Computed values

fcc palladium; PBEsol; bulk modulus B0 205 GPa; vs measured: bulk modulus 180 GPa (fcc)
CaWO4 (calcium tungsten oxide) (I41/a, No. 88); rev-vdW-DF2; bulk modulus B0 81 GPa; vs measured: bulk modulus 74 GPa (scheelite, powder, ADXRD in diamond-anvil cell)
monoclinic gallia; r2SCANh; bulk modulus B0 189 GPa; vs measured: bulk modulus 185 GPa (β, single crystal)
Zr2InC MAX phase; optB86b-vdW; bulk modulus B0 125 GPa; vs measured: bulk modulus 127 GPa (211 MAX phase, hexagonal, powder, high-pressure XRD in DAC)
hauerite (MnS2) (Pa-3); RPBE; bulk modulus B0 49 GPa; vs measured: bulk modulus 76 GPa (hauerite, powder, isothermal, static compression)
body-centered tetragonal niobium(IV) oxide (I41/a, No. 88); RPBE; bulk modulus B0 189 GPa; vs measured: bulk modulus 235 GPa
H-phase Ti2AlC; rev-vdW-DF2; bulk modulus B0 141 GPa; vs measured: bulk modulus 144 GPa (MAX phase)
α-aluminium oxide; optB88-vdW; bulk modulus B0 239 GPa; vs measured: bulk modulus 252 GPa (300 K, isothermal, isotropic average from single-crystal moduli)
Ag1 Au1 Te4 (P2/c, No. 13); r2SCAN+rVV10; bulk modulus B0 36 GPa; vs measured: bulk modulus 41.1 GPa (low-pressure monoclinic P2/c, single crystal, 300 K, high-pressure XRD)
ZrB12 (zirconium dodecaboride) (Fm-3m, No. 225); revPBE; bulk modulus B0 227 GPa; vs measured: bulk modulus 234 GPa (from elastic constants measured at low temperature)
lillianite Pb3Bi2S6; OFR2; bulk modulus B0 54 GPa
CuSiO3·H2O (R-3, No. 148); revPBE; bulk modulus B0 82 GPa